Calculated properties

Experimentally, ZrSiO4 (zircon, tetragonal, I41/amd) at ambient pressure has a highest zone-centre phonon of 1008 cm⁻¹ (Raman spectroscopy). DFT-PBEsol gives orthorhombic ZrSiO4 (zirconium(IV) silicate) [Cmmm, no. 65] (at 3 GPa) (remark: without LO-TO splitting) a top optical phonon of 847 cm-1.
SCAN gives CsGaF4 [I-4m2] a mean electron mass of 0.60 m_e.